Computed values

formula; symmetry; system; method; remark; result; observed
AgIn(100) surface; C2/m, monoclinic; slab thickness = 14.3 Å; DFT (r2SCAN); doubtful: the cells may differ in a second way, such as a distortion that only some of them made, so their differences needn't come from the stated change; work function Φ 4.20 eV; -
MnRuP₂(010) surface; Pmc2₁, orthorhombic; slab thickness = 18.3 Å; DFT-PBE; -; "electronic DOS in a window of about ±0.2 eV centered on the Fermi energy 0.597 states/eV per atom; spin polarisation near the Fermi level -21.81 %; largest atomic spin magnetic moment 1.131 μ_B"; -
ordered Si₀.₅Ge₀.₅; Cm, monoclinic; neutral Si vacancy (site 2 of 6), 36-atom supercell; DFT-PBEsol; -; "average nearest-neighbor outward relaxation at the defect site -0.291 Å; maximum host-atom displacement Δr_max 0.332 Å"; -
NiAg(110) surface; Pm3̄m, cubic; slab thickness = 17.0 Å; DFT-PBEsol; -; work function Φ 4.82 eV; -
I-Cu₂WS₄; -; 2D form, 4L; rev-vdW-DF2; -; cleavage energy E_cl 0.32 J/m2; -
W4Se5Te3; Pm; Ta substituting for W (site 2 of 4), 1 in 8; DFT-PBE; doubtful: it includes the strain energy of another functional's geometry; substitutional energy -0.83 eV; -
MnFeNi₂(110) surface; Pmmm, orthorhombic; slab thickness = 8.3 Å; DFT-PBE; -; work function Φ 4.61 eV; -
ReCoSi₂(001) surface; P2₁, monoclinic; slab thickness = 14.0 Å; DFT-PBE; -; electronic DOS in a window of about ±0.2 eV centered on the Fermi energy 0.597 states/eV per atom; -
SnPbS2; P4/mmm; -; DFT-PBEsol; doubtful: the cell and its end members may not have kept one structure; ΔH_mix relative to PbS (Fm3̄m) and SnS (Fm3̄m) 8.069 meV per atom; -
MnSe; P63/mmc; -; DFT-PBEsol; not the ground state; magnetic moment 1.99 Bohr magnetons per atom; -
TiGeO4; Cmmm; -; PBE0; -; calculated lowest direct band-gap energy E_dir 3.682 eV; -
rhombohedral BiAlO3; R3c; (11-20) surface, 8.1 Å film; HSE06@PBE; -; CBM depth below vacuum 2.21 eV; -
CSi₅; C2/m, monoclinic; -; GFN1-xTB (tight binding); -; electronic DOS in a window of about ±0.4 eV centered on the Fermi energy 0.185 states/eV per atom; -
AgAl; P3m1; Pb substituting for Ag (site 1 of 4), 1 in 16; DFT (r2SCAN); -; electronic DOS in a window of about ±0.4 eV centered on the Fermi energy 0.330 states/eV per atom; -
MoSe₂; -; 2D form; PW91; -; CBM depth below vacuum 3.97 eV; -
NiAs-type SnCu; P63/mmc; -; DFT (r2SCAN); -; "cell length a 4.143 Å; c 5.004 Å; density ρ 8.135 g/cm3; average distance from each atom to its closest neighbor 2.601 Å; shortest interatomic contact 2.502 Å"; a = 4.198, c = 5.096 Å (NiAs type)
rock-salt ScBi(001) surface; Fm3̄m, cubic; slab thickness = 8.9 Å; MS2; -; electronic DOS in a window of about ±0.2 eV centered on the Fermi energy 0.177 states/eV per atom; -
wurtzite HgTe(101̄0) surface; -; slab thickness = 12.0 Å; DFT (r2SCAN); -; IP 5.09 eV; HgTe (F-43m): ionisation energy = 5.5 eV (photoelectric threshold)
Al3As2Sb; P3m1; (11-20) surface, 8.3 Å film; DFT-PBEsol; -; specific surface energy 0.67 J/m2; -
Nb2WMo2; I4/mmm; -; MACE-MPA-0 (machine-learned potential); -; formation enthalpy -0.09 eV atom⁻¹; -
CsSnBr₃; R3̄m, rhombohedral; -; DFT-PBE; -; volume 40.9 A^3/atom; -
TiNbO4; -; (010) film, about 10 Å thick ({110} on the underlying tetragonal axes), with Se for the outermost O; DFT (LDA); -; "average distance from each atom to its closest neighbor 2.006 Å; thickness between the outermost atoms 11.07 Å; substituent–host NN distance in the slab 2.564 Å"; -
InGaAlAs₃; -; slab model of the (100) surface, ~8 Å thick ({100} of the parent tetragonal lattice), outermost As replaced by Sb; r2SCAN+D3(BJ); -; CBM depth below vacuum 3.97 eV; -
rhombohedral GeTe(112̄0) surface; -; slab thickness = 8.3 Å; DFT-PBEsol; -; CBM depth below vacuum 4.10 eV; GeTe (R3m): electron affinity = 4.2 eV (2e+20 carriers per cm³, from Al-Al2O3-GeTe junction, tunnelling)
Si₂CGe(100) surface; Pmn2₁, orthorhombic; slab thickness = 10.1 Å; DFT (r2SCAN); doubtful: it includes the strain energy of another functional's geometry; specific surface energy 1.07 J/m2; -
AlSc₂N₃(001) surface; Immm, orthorhombic; slab thickness = 18.5 Å; DFT-PBE; -; calculated E_g 0.69 eV; -
CuBiOTe(100) surface; P4/nmm, tetragonal; slab thickness = 8.1 Å; DFT (LDA); doubtful: it includes the strain energy of another functional's geometry; specific surface energy 0.48 J/m2; -
zinc-blende InP; F4̄3m, cubic; -; AM05; -; "G_Hill 32.63 GPa; modulus of elasticity (Hill average) 83.68 GPa; elastic stiffness c11 92.42 GPa; elastic stiffness c12 49.84 GPa; elastic stiffness c44 43.45 GPa; Poisson's ratio (Voigt–Reuss–Hill average) 0.282"; shear modulus = 34.3 GPa (isotropic average of measured elastic constants), Young's modulus = 89 GPa, C11 = 101.1 GPa, C12 = 57.6 GPa (single crystal, 298 K), C44 = 45.6 GPa (zincblende, 300 K), Poisson's ratio = 0.36
Ga4P3As; Amm2; -; PET-MAD-S 1.6+D3(BJ) (machine-learned potential); -; volume 20.5 A^3/atom; -
KHInBP₂O₉; P1̄, triclinic; -; LAK; doubtful: it includes the strain energy of another functional's geometry; formation enthalpy -2.38 eV atom⁻¹; -
CuPt-ordered GaP₀.₅As₀.₅(112̄0) surface; -; slab thickness = 6.0 Å; DFT-PBE; -; "average distance from each atom to its closest neighbor 2.394 Å; height difference between the highest and lowest nuclei in the film 4.564 Å; shortest interatomic contact 2.346 Å"; -
GaAlSe₃; R3c, rhombohedral; -; DFT-PBE; -; formation enthalpy -0.59 eV atom⁻¹; -